DFT results

GaP, (110) surface plane, 9.7 Å slab
functional: r2SCAN
ionization energy: 5.61 eV
measured: ionisation energy = 6.01 eV ((110) face)

CdBiO$_2$Cl [P2$_1$/m], two-dimensional structure, 1 ML
functional: PBE+D3
ionization energy: 6.86 eV

Sb4SeSTe4 [Pm], free-standing 2D crystal, 1-layer-thick film
functional: r²SCAN+rVV10
remark: doubtful
ionization energy: 5.29 eV

zinc blende SnGe, (110) surface plane, hydrogen-terminated film, 4.4 Å thick
functional: PBE
ionization energy: 4.95 eV

Sn$_2$SeS$_3$, two-dimensional structure
functional: r2SCAN
ionization energy: 6.84 eV

ZrPtGe [F-43m], (110) surface plane, 10.8 Å slab
functional: PBEsol
ionization energy: 4.04 eV

Cs$_2$SnI$_6$ double perovskite, (111) surface plane, 13.3 Å slab
functional: r²SCAN+D3(BJ)-ATM
ionization energy: 5.87 eV
measured: Cs2SnI6 (Fm-3m): ionisation energy = 5.94 eV (powder, 300 K, UPS)

InSbSeTe$_2$ [R3m], two-dimensional structure, 1 ML
functional: LDA+SOC
remark: doubtful
ionization energy: 4.68 eV

ferroelectric LiTaO$_3$, (11-20) surface plane, 7.7 Å slab
functional: PBEsol
ionization energy: 7.06 eV

KBiS$_2$ [P4/mmm], (110) surface plane, 17.8 Å slab
functional: PBEsol
ionization energy: 4.31 eV

AlPO$_4$ [P2$_1$], (001) surface plane, 4.5 Å slab
functional: PBEsol
ionization energy: 8.28 eV

HgZnTe$_2$ [P3m1], (11-20) surface plane, 6.7 Å slab
functional: RPBE+D3(BJ)
ionization energy: 5.20 eV